AlB₅As₆ (Amm2, no. 38), at p = 0.5 GPa
functional: PBE+D3(BJ)
a: 6.919 Å
lattice constant b: 3.453 Å
c-axis length: 18.34 Å
density: 4.020 g/cc
mean NN distance: 1.980 Å
min. As–1NN distance: 1.885 Å

thortveitite-type Lu₂Si₂O₇, +1% (001) biaxial strain
functional: DFT-PBE
a: 6.831 Å
lattice constant b: 8.958 Å
c-axis length: 4.715 Å
density: 6.110 g/cc
mean NN distance: 1.748 Å
min. Si–1NN distance: 1.643 Å
experimental value: Lu2Si2O7 (C2/m): a = 6.762, b = 8.835, c = 4.711 Å (293 K, X-ray diffraction, on the paper's own axes); unstrained Lu2Si2O7 (thortveitite type, monoclinic, C2/m): density 6.23 g/cm³

TiNbW₂Co₈ (P3m1, no. 156)
functional: DFT-PBEsol
a: 4.645 Å
c-axis length: 7.558 Å
density: 11.52 g/cc
mean NN distance: 2.432 Å
min. Ti–1NN distance: 2.678 Å
maximum first-shell bond length around titanium: 2.854 Å

W₂N (P3̄1m, no. 162), +1% (0001) biaxial strain
functional: DFT-PBE
a: 5.233 Å
c-axis length: 4.768 Å
density: 16.82 g/cc
mean NN distance: 2.087 Å
min. W–1NN distance: 2.074 Å
maximum first-shell bond length around tungsten: 2.132 Å
experimental value: unstrained W2N (cubic, Fm-3m): density 17.7 g/cm³

In₃GaN₄ (Cm, no. 8), +1.2% (001) biaxial strain
functional: DFT-PBE
a: 12.97 Å
lattice constant b: 3.526 Å
c-axis length: 6.023 Å
density: 6.451 g/cc
mean NN distance: 2.083 Å
min. In–1NN distance: 2.139 Å

Sc₃CoB₂C₂ (Imm2, no. 44), +1% (010) biaxial strain
functional: DFT-PBEsol
a: 3.513 Å
lattice constant b: 4.368 Å
c-axis length: 12.25 Å
density: 4.229 g/cc
mean NN distance: 1.919 Å
min. Co–1NN distance: 2.055 Å

WMoTe₄ (Cm, no. 8), uniaxially strained by -0.8% along [010]
functional: rev-vdW-DF2
a: 14.32 Å
lattice constant b: 3.513 Å
c-axis length: 6.145 Å
density: 8.583 g/cc
mean NN distance: 2.730 Å
min. W–1NN distance: 2.732 Å

Ta₃VO₁₀ (Pm, no. 6), +1.6% (001) biaxial strain
functional: DFT (r2SCAN)
a: 3.958 Å
lattice constant b: 3.851 Å
c-axis length: 12.54 Å
density: 6.546 g/cc
mean NN distance: 1.842 Å
min. V–1NN distance: 1.600 Å